Calculations on benitoite-type KZnP3O9 with r2SCAN yield a volume of 13.3 Å³/atom.
With r2SCAN, we obtain for Pb2MgWO6 (R-3) a volume of 12.7 Å³/atom. In experiments on Pb2MgWO6 (Pnma), the volume is 12.90 Å³/atom (diffraction).